We ran r²SCAN+D3(BJ) on brucite MgH2O2 (P-3m1) and found that its atomic volume is 8 Å^3/atom. Measurements on it find a volume of 8.20 Å³/atom (diffraction).